## tetragonal BaNiS₂ (P4/nmm), +1% uniaxial strain parallel to [110]
DFT-PBEsol results
lattice parameter a: 4.356 angstrom
c: 8.746 angstrom
volumetric mass density: 5.205 g/cm^3
mean NN distance: 2.477 angstrom
min. Ba–1NN distance: 3.086 angstrom
longest Ba bond length in the first coordination shell: 3.618 angstrom
experiment: unstrained BaNiS2 (P4/nmm): a = 4.44, c = 8.912 Å (300 K, synchrotron powder XRD); unstrained BaNiS2 (tetragonal, P4/nmm): density 4.94 g/cm³ (single crystal, directly measured density)

## monoclinic CrFeAlSb (P2₁), +2% uniaxial strain parallel to [001]
DFT-PBE results
lattice parameter a: 4.883 angstrom
unit-cell edge length b: 5.034 angstrom
c: 5.044 angstrom
volumetric mass density: 6.871 g/cm^3
mean NN distance: 2.545 angstrom
min. Cr–1NN distance: 2.607 angstrom

## monoclinic As₄S₃Te₃ (C2/m), P = 3 GPa
r²SCAN+D3(BJ) results
lattice parameter a: 19.04 angstrom
unit-cell edge length b: 3.792 angstrom
c: 6.414 angstrom
volumetric mass density: 5.606 g/cm^3
mean NN distance: 2.553 angstrom
As-site bond distance averaged over the first neighbor shell: 2.644 angstrom

## rutile PdO₂
DFT-PBE results
lattice parameter a: 4.569 angstrom
c: 3.189 angstrom
volumetric mass density: 6.905 g/cm^3
mean NN distance: 1.993 angstrom
shortest distance between palladium and a neighbouring atom: 1.993 angstrom
experiment: a = 4.483, c = 3.101 Å (powder), density 7.44 g/cm³ (rutile, powder, pycnometric)